Simulation summary

Within GGA-PBE, TaAs (P63/mmc, no. 194) is found to have a calculated band gap of 0.00 eV. A sheet of GeBiSbTe4 (+1.5% uniaxial strain along a shortest lattice vector) was studied in GGA-PBEsol, where its calculated band gap equals 0.28 eV. Measurements on SiC (3C, F-43m) at ambient pressure find a band gap of 2.39 eV. 3C-SiC (under 10 GPa) was studied in WC, where its calculated band gap equals 1.25 eV. Within PBE0, a freestanding sheet of PbO (in-plane strain: +3%, biaxial) is found to have a calculated band gap of 3.86 eV. Within GGA-PBE, Ta4V3C7 (R-3m, no. 166) (strained +4.5% in shear between [1-100] and [0001]) is found to have a calculated band gap of 0.00 eV. GeO (Cmc21, no. 36) (under 4 GPa) was studied in HSE, where its calculated band gap equals 2.36 eV. Experiment gives unstrained BeO (wurtzite, P63mc) a band gap of 10.6 eV. wurtzite BeO (biaxially strained by +3.6% in the (0001) plane) was studied in GGA-PBE, where its calculated band gap equals 6.71 eV. CsScPBr (R3m, no. 160) was studied in DFT-LDA, where its calculated band gap equals 1.66 eV. Within DFT-LDA, SbGaN2 (P-4m2, no. 115) is found to have a calculated band gap of 0.00 eV. As measured, ZrO2 (P21/c) has a band gap of 5.5 eV. monoclinic ZrO2 was studied in DFT-LDA, where its calculated band gap equals 3.59 eV. Si3CGe2 (Imm2, no. 44) was studied in PBE+SOC, where its calculated band gap equals 0.00 eV. Within LDA (VWN), Au4InBi (R3, no. 146) (+1.5% uniaxial strain parallel to [0001]) is found to have a calculated band gap of 0.00 eV.